Simulation summary

[CHGNet 0.3.0 (machine-learned potential)] ScAlN2 [C2/m], +1.6% biaxial strain in the (010) plane: volume = 10.3 Å³ per atom
[LDA] MoReS4 [P-6m2]: volume = 16.5 Å³ per atom
[rev-vdW-DF2] InBN2 [P3m1]: volume = 10.0 Å³ per atom
[PBE+D3(BJ)] thallium thiogallate (TlGaS2) [P-6m2]: volume = 24.5 Å³ per atom
[GGA-PBEsol] CuZr [Pm-3m], +1% biaxial strain in the (111) plane: volume = 17.0 Å³ per atom
[GGA-PBE] SiGe [Imm2]: volume = 22.1 Å³ per atom
[PBE+D3(BJ)] WReS2Se2 [P3m1]: volume = 18.5 Å³ per atom
[LDA] AgCu2Sn [Pm], +0.8% uniaxial strain along [010]: volume = 14.8 Å³ per atom
[MEAM (force field)] Mn3Co2Ni [P4/mmm]: volume = 11.5 Å³ per atom
[SevenNet-0 (machine-learned potential)] cubic perovskite strontium hafnium oxide: volume = 14.2 Å³ per atom
[GGA-PBE] galena (lead monosulfide) [Fm-3m]: volume = 27.4 Å³ per atom [measured: volume 26.15 Å³/atom (diffraction)]
[LDA] AgCuAl6 [P4/mmm]: volume = 15.2 Å³ per atom
[GGA-PBEsol] Pb3HgSeTe3 [R3m]: volume = 40.3 Å³ per atom
[GFN1-xTB (tight binding)] ZrTi3O8 [P-4m2]: volume = 11.0 Å³ per atom
[r²SCAN] Ru2IrNiSi8 [P2/m]: volume = 14.5 Å³ per atom
[LDA] Ge2CO2 [I-4m2], -0.8% biaxial strain in the (001) plane: volume = 11.3 Å³ per atom